Calculated properties

formula & space group & theory & result & measured \\
\hline
InN & P4_2/mnm & GAM & volume 17.3 Å³ per atom & InN (P63mc): volume 15.39 Å³/atom (diffraction) \\
SmScAs2 & R-3m & PBEsol+SOC & net magnetic moment 1.30 μB per atom & - \\